Computed values

When Cu2Mn3Cr(PO4)6 (P1) is calculated with HSE06, the calculated band gap is 2.1 eV.
When CsH5I2O6F4 (P21/c, monoclinic) is calculated with HSE06, the calculated band gap is 5.4 eV.
We ran HSE06 on RbYbI3 (Pnma) and found that its calculated band gap is 3.1 eV.
When RbTlGeSeS2 (C2/m, monoclinic) is calculated with HSE06, the calculated band gap is 2.3 eV.
When MgSi23 (Pm-3n, cubic) is calculated with HSE06, the calculated band gap is 0.1 eV.
We ran HSE06 on IrVTe4 (Cm, monoclinic) and found that its calculated band gap is 0.0 eV.
When Fe13Ti7O30 (P1) is calculated with HSE06, the calculated band gap is 1.2 eV.
When Sr2Mn3O8 (C2/m, monoclinic) is calculated with GW (G0W0 from r2SCAN), the calculated band gap is 3.1 eV.
We ran HSE06 on RbTlGeS3 (C2/m, monoclinic) and found that its calculated band gap is 2.5 eV.
We ran r²SCAN on Ba5SrCa2 (Cmcm) and found that its calculated band gap is 0.0 eV.
When TiMnRuAl (F-43m, cubic) is calculated with HSE06, the calculated band gap is 0.0 eV.
When MnInMoF6 (P-31c, trigonal) is calculated with HSE06, the calculated band gap is 3.9 eV.
When CsCeZnTe3 (Cmcm, orthorhombic) is calculated with r2SCAN+rVV10, the calculated band gap is 1.1 eV.
We ran HSE06 on YAgP2S6 (P-31c) and found that its calculated band gap is 3.1 eV.
We ran HSE06 on Rb2TaNiS4 (Fddd, orthorhombic) and found that its calculated band gap is 2.6 eV.
When orthorhombic Cu3AsS4 is calculated with HSE06, the calculated band gap is 0.9 eV. In the lab, Cu3AsS4 (Pmn21) shows a band gap of 1.24 eV.
We ran HSE06 on Ti6CBr12 (P-1, triclinic) and found that its calculated band gap is 1.7 eV.
We ran HSE06 on K3Zn(NO3)Cl4 (Pnma, orthorhombic) and found that its calculated band gap is 5.5 eV.
When Na3La3SnS8 (R-3m, rhombohedral) is calculated with HSE06, the calculated band gap is 1.8 eV.
We ran HSE06 on NaLa2USe6 (R3) and found that its calculated band gap is 2.3 eV.
When RbOsSbO6 (Imma, orthorhombic) is calculated with HSE06, the calculated band gap is 1.0 eV.
We ran r²SCAN on Bi2CuSnS5 (Cmc21, orthorhombic) and found that its calculated band gap is 0.0 eV.
We ran HSE06 on K2Zn4Mn2Si4O15 (Imm2, orthorhombic) and found that its calculated band gap is 3.2 eV.
When AgNi2AsO6 (R3, rhombohedral) is calculated with r2SCAN+U, the calculated band gap is 0.5 eV.
When Sc2ZrN2 (Immm, orthorhombic) is calculated with HSE06, the calculated band gap is 0.0 eV.
We ran HSE06 on Np4PuS10 (I4/m, tetragonal) and found that its calculated band gap is 1.4 eV.
When SnC2O4 (C2/c) is calculated with HSE06, the calculated band gap is 3.8 eV.
When Ru2CrSi (P4/mmm, tetragonal) is calculated with HSE06, the calculated band gap is 0.0 eV.
When Cu3Te2S (Cmcm, orthorhombic) is calculated with HSE06, the calculated band gap is 0.0 eV.
We ran r²SCAN on Th2OsAg (P21/m, monoclinic) and found that its calculated band gap is 0.0 eV.
When Ba8RhAg2Au (P2/m, monoclinic) is calculated with r²SCAN, the calculated band gap is 0.0 eV.
When Cs2MoBr2F4 (I4/mmm, tetragonal) is calculated with HSE06, the calculated band gap is 2.5 eV.